First-principles data

Within HSE, a neutral Zn-on-Rh antisite in Ca2Rh3Zn in R-3m (24-atom cell) is found to have a density of states within about 0.4 eV of the Fermi level of 0.397 states/eV per atom.

Within GGA-PBEsol, CrCo2 in No. 63 is found to have a lattice constant a of 2.453 Å, a lattice constant b of 12.76 Å, a lattice constant c of 3.917 Å, a density of 9.202 g/cm³, a mean distance to the nearest neighbour of 2.415 Å and a shortest distance between two atoms of 2.412 Å.

Within r²SCAN, Ca3PbAg4Bi4 in Cm is found to have a density of states within about 0.4 eV of the Fermi level of 0.089 states/eV per atom.

Within r²SCAN+SOC, a (010)-oriented surface of lanthanum indate (LaInO3) in No. 11 (6.1 Å film) is found to have an electron affinity of 2.38 eV.

Within MACE-MPA-0 (machine-learned potential), MoRu2Ni2 in No. 42 is found to have a volume of 13.2 Å³/atom.

Within GGA-PBEsol, delta-molybdenum mononitride in No. 186 is found to have a density of states within about 0.4 eV of the Fermi level of 0.408 states/eV per atom.

Within r²SCAN, a (10-10)-oriented surface of LiYCu2P2 in No. 164 (6.8 Å film) is found to have a computed band gap of 0.00 eV.

A Si_{Ga} center (8-fold site) in Y2Pt4NiGa3 in No. 21 (1 in 9) was studied in GGA-PBEsol, where its density of states within about 0.4 eV of the Fermi level equals 0.560 states/eV per atom.

Within AM05, a (11-20)-oriented surface of indium bismuthide (InBi) in No. 187 (8.6 Å film) (remark: doubtful) is found to have a density of states within about 0.2 eV of the Fermi level of 0.523 states/eV per atom.

The (10-10) surface of IrRh2CoAl4 in R-3m (6.0 Å film) was studied in GGA-PBEsol, where its density of states within about 0.2 eV of the Fermi level equals 0.532 states/eV per atom, its spin polarisation near the Fermi level equals -11.79 % and its largest spin moment on one atom equals 0.755 μB.

Within PBEsol+SOC, a (11-20) thin film of gadolinium oxide (Gd2O3) (about 7 Å thick, with Ga for the outermost Gd) is found to have a net magnetic moment of 1.39 μB/atom.

Within SevenNet-0 (machine-learned potential), Y3MnAl3SiGe in No. 174 is found to have a shear modulus (Hill average) of 29.82 GPa, a Young's modulus (Hill average) of 78.92 GPa, a highest zone-centre vibration of the computed cell of 259.0 cm⁻¹, an energy of mixing from Y3MnAl3Ge2 and Y3MnAl3Si2 in the P-62m structure of -1.704 meV/atom, a Poisson's ratio (Hill average) of 0.323 and a longitudinal speed of sound in a polycrystal of 4.902 km/s.

A Zr_{Zn} center in wurtzite zinc selenide in No. 186 (1 in 24) was studied in PBEsol+SOC (remark: doubtful: the moment doesn't fit the electron count, so bands are partly filled on this k-mesh), where its net spin moment of the cell equals 1.744 μB, its largest spin moment on one atom equals 0.969 μB and its largest orbital moment on one atom, in size equals 0.058 μB.

Within DFT-LDA, a (110)-oriented surface of Co2AgAl3 in No. 123 (4.0 Å film) is found to have a density of states within about 0.2 eV of the Fermi level of 0.935 states/eV per atom, a spin polarisation near the Fermi level of -53.49 % and a largest spin moment on one atom of 0.701 μB.

Within PET-OMat-S+D3(BJ) (machine-learned potential), gamma-H4NBr is found to have a volume of 10.8 Å³/atom. Experimentally, H4NBr (P4/nmm) has a volume of 11.70 Å³/atom (diffraction).

A Pb_{In} center (next to 4 As) in In2Al5P2As5 in No. 8 (1 in 6) was studied in r²SCAN, where its lattice constant a equals 17.69 Å, its lattice constant b equals 4.053 Å, its lattice constant c equals 10.00 Å, its mean distance from the doped site to its 4 nearest neighbours equals 2.756 Å and its change in volume per atom equals 0.916 %.